{"formula": "Mg4MnN4", "sg": "P-43m", "xc": "DFT-PBEsol", "average volume per atom [Å³ per atom]": 12.2}
{"formula": "rock-salt ScS", "sg": "Fm-3m", "xc": "DFT-PBEsol", "DOS within ~0.2 eV of E_F [states/eV per atom]": 0.508, "average Fermi velocity [10⁵ m/s]": 7.532}
{"formula": "rhombohedral chromium(III) bromide", "case": "-1% (0001) biaxial strain", "xc": "rev-vdW-DF2", "computed E_g [eV]": 1.33, "measured": "unstrained CrBr3 (R-3): optical gap = 1.48 eV (1.6 K, photoluminescence)"}
{"formula": "TaCu", "sg": "Pm-3m", "case": "started as P4/mmm", "xc": "PET-OMat-S (machine-learned potential)", "Hill shear modulus [GPa]": 25.21, "E_VRH [GPa]": 72.34, "total energy with respect to the CuPt structure type [meV atom⁻¹]": -71.10, "Poisson's ratio (Hill)": 0.435}
{"formula": "ordered PbHgSe1.5Te0.5", "sg": "Pm", "xc": "DFT-PBEsol", "average volume per atom [Å³ per atom]": 31.1}
{"formula": "Heusler MnPd2Sb", "sg": "Fm-3m", "xc": "DFT-PBE", "net magnetization [μB/atom]": 1.09, "measured": "saturation moment per atom = 1.1 μB (L2_1 Heusler)"}
{"formula": "Ge2SiN4", "sg": "Cc", "xc": "optB86b-vdW", "remark": "doubtful", "hole eff. mass (directional harmonic avg.) [m_e]": 1.323}
{"formula": "ordered In0.5Ga0.5N", "sg": "P-4m2", "xc": "GFN1-xTB (tight binding)", "energy relative to the ordered R3m structure [meV atom⁻¹]": -28.26}
{"formula": "C40 tantalum digermanide", "case": "(0001) in-plane biaxial strain of +2.25%, no out-of-plane cell relaxation", "xc": "DFT-PBE", "computed E_g [eV]": 0.00, "measured": "unstrained TaGe2 (C40, P6222): band gap = 0 eV (a metal, no gap)"}
{"formula": "WRu", "sg": "Fd-3m", "xc": "DFT (r2SCAN)", "computed E_g [eV]": 0.00, "measured": "WRu (phase not stated): band gap = 0 eV (a metal, no gap)"}
{"formula": "palladium monosilicide", "sg": "P2_13", "case": "in the CoSi lattice", "xc": "DFT-PBEsol", "DOS within ~0.2 eV of E_F [states/eV per atom]": 0.300}
{"formula": "Ru4HfTaSi4", "sg": "P4/mmm", "case": "in the Ru4HfZrSi4 lattice", "xc": "DFT-PBEsol", "DOS within ~0.2 eV of E_F [states/eV per atom]": 0.544}